First-principles data

crystal & space group & system & measured & method & remark & result \\
\hline
ordered Cd0.375Zn0.625Se0.5Te0.5 & R3m & -2.25% uniaxial strain parallel to [0001] & - & DFT (r2SCAN) & - & average transverse strain 0.658 % \\
ordered Sr0.5Ca0.5PdSn2Si & C2 & - & - & optB88-vdW & - & density of states within about 0.2 eV of the Fermi energy 0.368 states/eV per atom \\
Pb4Ge7C5 & Pm & - & - & DFT (r2SCAN) & - & average first-shell bond length around the Pb site 3.084 Å \\
LiHTe & Pmc21 & +2.25% biaxial strain in the (100) plane, other dimensions held & - & rev-vdW-DF2 & - & harmonic average of the effective mass of holes over crystal directions 0.519 m_e; strain-induced change in total energy 2.602 meV/atom; mean in-plane stress σ∥ (positive = tensile) 0.774 GPa \\
TiLi2Ag2S4 & I-42m & +2% uniaxial strain parallel to [001] & - & WC & - & strain-induced change in total energy 0.785 meV/atom; axial stress under uniaxial loading (tensile positive) 0.647 GPa \\
ScGa2B3N6 & P-62m & lattice parameters set to Ga2AlB3N6 values & - & M06 & - & calculated band gap Eg 3.02 eV \\
Ge2MnSe4 & C2/m & collinear up-up-down state & - & BEEF-vdW & - & max. atomic spin moment ms 3.264 Bohr magnetons \\
Ti3Pt4Bi4 & I-42m & +2% biaxial strain in the (100) plane & - & GW (G₀W₀@HSE06) & - & calculated band gap Eg 0.61 eV \\
BiLuSr2O6 & C2/m & - & - & DFT (PBEsol) & - & calculated lowest direct bandgap 2.054 eV \\
Ru4W & I4/m & - & - & HSE12s & - & lowest zone-center optical phonon frequency (negative if imaginary) 121.1 cm^-1 \\
CdAlBSnO6 & R3 & - & - & DFT (r2SCAN) & - & electron effective mass 0.38 m_e \\
CoNb4P & P4/mcc & - & - & DFT (PBEsol) & - & density of states within about 0.4 eV of the Fermi energy 0.889 states/eV per atom \\
In2O & Imma & - & - & LAK & - & density of states within about 0.2 eV of the Fermi energy 0.246 states/eV per atom \\
MnCrVGe & F-43m & -1.2% uniaxial strain parallel to [110] & - & DFT (PBEsol) & doubtful & magnetic moment per atom 0.48 μB/atom \\
Pb3STe2 & P-3m1 & - & - & HISS & - & calculated lowest direct bandgap 1.182 eV \\
InScLa2O6 & P21/c & pressurized to 9 GPa & - & DFT (r2SCAN) & - & cell volume per atom 13.0 Å^3/atom \\
AgH4WNTe4 & I-4 & - & - & rev-vdW-DF2 & - & absorption edge at α = 10 μm⁻¹ 0.883 eV; reflectance at 589 nm 37.83 %; index of refraction at 589 nm 2.968; 589 nm extinction coefficient 1.831; index of refraction at 193 nm 1.765; 193 nm extinction coefficient 1.782 \\
SnCs2BrCl3I2 & Cm & - & - & DFT (PBEsol) & - & heat of formation -1.39 eV/atom \\
PbZr & I41/amd & - & - & DFT (r2SCAN) & - & cell volume per atom 23.8 Å^3/atom \\
RuTiSi & Pnma & [010] axis strained by +2%, remaining dimensions unchanged & - & hybrid DFT (HSE06) & - & strain-induced change in total energy 5.858 meV/atom; axial stress under uniaxial loading (tensile positive) 6.496 GPa \\
Pt3PdSi4 & P-1 & - & - & DFT (PBEsol) & - & density of states within about 0.4 eV of the Fermi energy 0.245 states/eV per atom \\
ordered NaZnGe0.5Sn0.5 & P-6m2 & - & - & hybrid DFT (HSE06) & doubtful & density of states within about 0.2 eV of the Fermi energy 0.187 states/eV per atom \\
ThS2 & P4/nmm & - & ThS2 (Pnma): volume 22.25 Å³/atom (diffraction) & PET-OMat-S (machine-learned potential) & - & cell volume per atom 22.9 Å^3/atom \\
Sn3Cd3Se5Te & P4mm & - & - & PET-OMAD-S (machine-learned potential) & without LO-TO splitting & highest optical phonon frequency at Γ 164 cm^-1 \\
Ir6CrV & P4/mmm & - & - & DFT (r2SCAN) & - & density of states within about 0.2 eV of the Fermi energy 0.676 states/eV per atom; spin polarization near the Fermi level 39.30 %; max. atomic spin moment ms 2.498 Bohr magnetons \\
Pt2MoSe4Te2 & Cm & - & - & r²SCAN+rVV10 & doubtful: it includes the strain energy of another functional's geometry & heat of formation -0.34 eV/atom \\
C4Cl3CoO4Si & R3 & - & - & M11 & - & calculated band gap Eg 10.86 eV \\
TiS2 & P63mc & - & - & r²SCAN+rVV10 & doubtful: the gap is so narrow that the bands may be inverted & harmonic average of the effective mass of holes over crystal directions 0.220 m_e \\
SnS & P21/m & lattice parameters set to SnSe values & unstrained SnS (orthorhombic, Pnma): band gap 1.08 eV & M06-SX & - & calculated band gap Eg 1.66 eV \\
ordered Mg0.2Cd0.8S0.6Te0.1Se0.3 & Pm & - & - & DFT (PBEsol) & - & harmonic average of the effective mass of holes over crystal directions 0.432 m_e \\
NiCo2Fe8Mn & Pmm2 & lattice parameters set to MnFe8Pt2Ni values & - & hybrid DFT (HSE06) & doubtful: the cell isn't fully relaxed & magnetic moment per atom 2.81 μB/atom \\
CdGeZn2O4 & P2/m & - & - & vdW-DF2 & - & calculated lowest direct bandgap 1.861 eV \\